Computed values

optB88-vdW run on Fe₇Pt [Cmmm, no. 65], at the lattice parameters of Fe₇Co finished: density of states within about 0.2 eV of the Fermi level = 0.917 states/eV per atom, spin polarisation near the Fermi level = 23.14 %, largest spin moment on one atom = 2.503 μB
DFT-PBEsol run on K₃SbS₄ [I4̄3m, no. 217] finished: volume = 28 Å³ per atom [experimental value: K3SbS4 (Cmc21): volume 29.12 Å³/atom (diffraction)]
DFT-PBE run on BaBiO2Br [I4mm], +2% uniaxial strain along [110] finished: calculated smallest direct gap = 2.223 eV
HSE06@PBE run on Lu₂YAl₃O₉ [Cmmm, no. 65] finished: calculated band gap = 4.8 eV
PBE+D3(BJ) run on TiMoSe₄ [P6̄m2, no. 187], uniaxial strain ε = +1.5% along [0001] finished: calculated band gap = 0.0 eV
PBE+D3(BJ) run on InAl₂GaSe₆, 2D slab, biaxial in-plane strain ε = +2.4% (remark: doubtful) finished: mean electron mass = 0.20 electron masses
HSEsol run on rhombohedral BiFeO₃ [R3c, no. 161] finished: calculated smallest direct gap = 3.303 eV, largest spin moment on one atom = 3.923 μB [experimental value: ordered moment 3.75 μB (R3c, for Fe)]
HSE06@PBE run on AgBiO₂ [P4mm, no. 99] finished: calculated band gap = 1.1 eV
SevenNet-0 (machine-learned potential) run on TiWO₅ [Pmc2₁, no. 26] finished: volume = 17 Å³ per atom
HSE06@PBE run on Mg₂CdZnS₄ [Pm, no. 6], at the lattice parameters of Mg₂CdZnSe₄ finished: calculated smallest direct gap = 2.625 eV
DFT-PBEsol run on Rb₂PtC₂ [P3̄m1, no. 164], at the lattice parameters of K₂PtC₂ (remark: doubtful) finished: mean electronic relative permittivity = 7.887, long-wavelength refractive index (mean over directions) = 2.808
r2SCAN+D3(BJ) run on 3R-MoSSe [R3m] finished: volume = 19 Å³ per atom
PET-OMat-S (machine-learned potential) run on Al2AsSb [C222], -3% uniaxial strain along [100] finished: volume = 26 Å³ per atom
DFT-PBE run on Ni₂GeSi [Pmc2₁, no. 26], (100) biaxial strain, ε = -1.5% finished: longest distance from Si to its first shell of neighbours = 2.789 Å, strain normal to the (100) plane = 1.781 %
revPBE run on HfS₂ [I4̄2d, no. 122] (remark: doubtful: it includes the strain energy of another functional's geometry) finished: energy relative to the octahedral (1T) structure = 280.5 meV/atom
AM05 run on TiCu [P3m1, no. 156] (remark: doubtful: it includes the strain energy of another functional's geometry) finished: energy of formation = 0.1 eV per atom [experimental value: TiCu (P4/nmm): formation enthalpy -22.25 kJ/mol (calorimetry)]